Simulation summary

Task: estimate the PET-OMat-S (machine-learned potential) result for VCuO$_{4}$ (vanadium copper oxide) (Imma, #74) (+3% [001] uniaxial strain).
Answer: volume per atom 12.1 A^3/atom

Task: estimate the r2SCAN meta-GGA result for W$_{4}$MoCAs$_{4}$ (P3m1, #156) ((11-20)-plane biaxial strain: -2.25%).
Answer: strain component in the direction normal to (11-20) 2.121 %

Task: estimate the PET-OMAD-S (machine-learned potential) result for Cd$_{4}$ZnTe$_{5}$ (cadmium zinc telluride) (Imm2, #44).
Answer: volume per atom 32.9 A^3/atom

Task: estimate the DFT (PBEsol) result for TaNbCN (R3m, #160) ((0001)-plane biaxial strain: +2%).
Answer: strain component in the direction normal to (0001) -1.589 %

Q: What does r²SCAN+rVV10 give for intermetallic AuAg$_{9}$In$_{2}$ (Cmmm, #65)?
A: The electronic DOS in a window of about ±0.4 eV centered on the Fermi energy is 0.278 states/eV per atom.

Q: What does r²SCAN+D3(BJ) give for Bi2Te3-type indium(III) telluride ((0001)-plane biaxial strain: +1.2%)?
A: The electronic DOS in a window of about ±0.2 eV centered on the Fermi energy is 0.227 states/eV per atom.

Task: estimate the HSE06@PBE result for Zn$_{2}$SSe (Cm, #8).
Answer: theoretical electronic band gap 2.78 eV

Task: estimate the SevenNet-l3i5 (machine-learned potential) result for PdPt$_{3}$SiGe$_{3}$ (Pm, #6) ((010)-plane biaxial strain: -1.6%).
Answer: volume per atom 16.4 A^3/atom

Task: estimate the SevenNet-l3i5 (machine-learned potential) result for RbSbRu$_{2}$O$_{6}$ (P4/mmm, #123).
Answer: ΔE$_{f}$ -0.91 eV atom⁻¹

Q: What does r2SCAN meta-GGA give for WTi$_{3}$O$_{8}$ (tungsten titanium oxide) (Cm, #8) ((001)-plane biaxial strain: -2.4%) (remark: doubtful: the cell's symmetry or starting geometry may have kept it from a lower structure)?
A: The electronic DOS in a window of about ±0.4 eV centered on the Fermi energy is 0.289 states/eV per atom, the strain energy E$_{s}$ is 29.91 meV per atom and the average in-plane stress (tensile positive) is 0.229 GPa.

Task: estimate the PBE+U result for EuMnSe$_{2}$ (europium manganese selenide) (Pnma, #62).
Answer: unit-cell parameter a 15.69 Å, cell length b 4.309 Å and length of lattice vector c 6.913 Å

Task: estimate the GW (G0W0 from PBE) result for antifluorite sodium oxide (under uniaxial strain of +2.4% in the [111] direction, other dimensions fixed).
Answer: theoretical electronic band gap 3.32 eV

Q: What does DFT (PBEsol) give for sodium carbonate (C2/m, #12) (under uniaxial strain of +3% in the [001] direction, other dimensions fixed)?
A: The lowest optical phonon frequency at Γ (imaginary shown as negative) is -74.32 cm⁻¹, the mean clamped-ion dielectric constant is 2.356 and the mean long-wavelength refractive index is 1.535.
In the lab, unstrained Na2CO3 (C2/m) shows a refractive index of 1.535 (powder).

Q: What does WC give for PtPdSi$_{2}$ (platinum palladium silicide) (Pmn2$_{1}$, #31)?
A: The volume per atom is 14.9 A^3/atom.

Q: What does MEAM (force field) give for intermetallic MnFe$_{2}$Co$_{2}$Ni$_{7}$ (Amm2, #38)?
A: The lowest optical phonon frequency at Γ (imaginary shown as negative) is 113.0 cm⁻¹.

Task: estimate the PET-OMAD-S (machine-learned potential) result for zinc silicon nitride (P3m1, #156) (+0.8% [1-100] uniaxial strain) (remark: without LO-TO splitting).
Answer: maximum zone-center phonon frequency (no LO-TO splitting) 1004 cm⁻¹

Task: estimate the PET-MAD-S 1.6 (machine-learned potential) result for KYPt$_{2}$As$_{2}$ (potassium yttrium platinum arsenide) (Pmm2, #25).
Answer: ΔE$_{f}$ -0.87 eV atom⁻¹

Task: estimate the Stillinger-Weber (force field) result for Hg$_{2}$Cd$_{4}$Se$_{5}$Te (P3m1, #156).
Answer: volume per atom 28.7 A^3/atom

Q: What does HSE03 give for marcasite-type iron diselenide?
A: The theoretical lowest direct band-gap energy E$_{dir}$ is 1.995 eV.

Task: estimate the DFT (PBE) result for WHf3Si4 (Pmm2) (on the lattice of WTi3Si4).
Answer: electronic DOS in a window of about ±0.2 eV centered on the Fermi energy 0.423 states/eV per atom

Task: estimate the DFT (PBE) result for LiFe$_{6}$P$_{4}$ (lithium iron phosphide) (P-6m2, #187).
Answer: volume per atom 11.4 A^3/atom

Task: estimate the MACE-MPA-0 (machine-learned potential) result for Hf$_{2}$TiN$_{3}$ (hafnium titanium nitride) (I4/mmm, #139).
Answer: volume per atom 11.1 A^3/atom

Q: What does DFT (PBEsol) give for SnGe3 (P3m1) (+2.4% uniaxial strain along [0001], other dimensions held)?
A: The theoretical electronic band gap is 0.00 eV.

Task: estimate the LAK result for W$_{2}$MoHfSi$_{5}$ (tungsten molybdenum hafnium silicide) (Cm, #8).
Answer: electronic DOS in a window of about ±0.2 eV centered on the Fermi energy 0.036 states/eV per atom

Q: What does PET-OMat-S (machine-learned potential) give for AuCu3-type YIn$_{3}$ (Pm-3m, #221)?
A: The bulk modulus K is 50 GPa.

Task: estimate the DFT (PBE) result for Be$_{2}$Zn$_{3}$Se$_{2}$Te$_{3}$ (R3m, #160) (remark: doubtful).
Answer: static dielectric constant ε$_{0}$ 10.8

Q: What does DFT (PBEsol) give for orthorhombic lanthanum tantalate (sheared by +3% between the [100] and [010] axes) (remark: doubtful)?
A: The reciprocal of the direction-averaged inverse hole effective mass is 2.407 mₑ.

Task: estimate the PBE+U result for MnZnSi$_{2}$O$_{6}$ (C2/c, #15).
Answer: unit-cell parameter a 10.02 Å, cell length b 9.542 Å, length of lattice vector c 5.430 Å and interaxial angle β in the conventional cell 111.5 degrees

Task: estimate the DFT (PBE) result for LiCrS$_{2}$ (lithium chromium sulfide) (P-3m1, #164) (lattice parameters set to LiTiS$_{2}$ values).
Answer: maximum spin magnetic moment on a single atom 2.670 μ_B
Experiment gives unstrained LiCrS2 (P-3m1) an ordered moment of 2.26 μB (for Cr, powder neutron diffraction).

Q: What does SCAN give for cubic indium phosphide (F-43m, #216) ((001)-plane biaxial strain: -1%)?
A: The volume per atom is 25.2 A^3/atom.
In the lab, unstrained InP (F-43m) shows a volume of 25.03 Å³/atom (diffraction).

Q: What does r2SCAN meta-GGA give for α-titanium (+1.5% biaxial (0001) strain at constant perpendicular cell length)?
A: The lowest optical phonon frequency at Γ (imaginary shown as negative) is 149.8 cm⁻¹.

Q: What does DFT (PBEsol) give for Be4TeSe3 (P-43m)?
A: The static dielectric constant ε$_{0}$ is 8.1.